When SnGe5Si2 in P3m1 (-1% uniaxial strain along [0001]) is calculated with r2SCAN, the volume is 23.3 Å³ per atom.
When MnCo₇ in P4/mmm is calculated with PET-OMat-S (machine-learned potential), the volume is 11.0 Å³ per atom.
When orthorhombic caesium lead bromide in Pnma (+1% uniaxial strain parallel to [100]) is calculated with PBEsol, the volume is 36.8 Å³ per atom. Experiment gives unstrained CsPbBr3 (Pnma) a volume of 39.83 Å³/atom (diffraction).
We ran CHGNet 0.3.0 (machine-learned potential) on LaBiAl2O6 in P3m1 (at 2.5 GPa) and found that its volume is 13.4 Å³ per atom.
When 21R-carborundum (+0.5% (112̄0) biaxial strain) is calculated with LDA, the volume is 10.3 Å³ per atom. Experimentally, unstrained SiC (P3m1) has a volume of 10.34 Å³/atom (diffraction).
We ran MS2 on GeSi5 in P3m1 (+1.5% biaxial strain in the (0001) plane) and found that its volume is 21.0 Å³ per atom.
When fluorite-type nickel disilicide (-1% uniaxial strain parallel to [111]) is calculated with GFN1-xTB (tight binding), the volume is 14.9 Å³ per atom. In the lab, unstrained NiSi2 (Fm-3m) shows a volume of 13.17 Å³/atom (diffraction).
We ran PBE on SnTiReTe₆ in Cm and found that its volume is 30.8 Å³ per atom.
We ran PBEsol on ordered W₀.₅Mo₀.₅N in P3m1 and found that its volume is 11.6 Å³ per atom.
We ran r2SCAN on L12 PdCu₃ in Pm3̄m (-1% (111) biaxial strain) and found that its volume is 12.2 Å³ per atom. When unstrained PdCu3 (Pm-3m) is measured, the volume is 12.56 Å³/atom (diffraction).
We ran RPBE on ordered AlP₀.₅As₀.₅ in P3m1 (+2% uniaxial strain parallel to [0001]) and found that its volume is 22.9 Å³ per atom.
When In₃ScO₆ in R3 is calculated with PBE, the volume is 12.9 Å³ per atom.